{"formula": "Hf3O4", "sg": "P2_1/m, No. 11", "xc": "DFT (r2SCAN)", "mean atomic volume [Å³ per atom]": 13.0}
{"formula": "FeVS3", "sg": "R3c, No. 161", "xc": "DFT (r2SCAN)", "mean atomic volume [Å³ per atom]": 17.1}
{"formula": "MgGa2SiO6", "sg": "P-1, No. 2", "xc": "DFT (r2SCAN)", "mean atomic volume [Å³ per atom]": 10.2}
{"formula": "LaCuO3", "sg": "R-3c, No. 167", "xc": "hybrid DFT (HSE06)", "mean atomic volume [Å³ per atom]": 11.4, "observed": "volume = 11.54 Å³/atom (diffraction)"}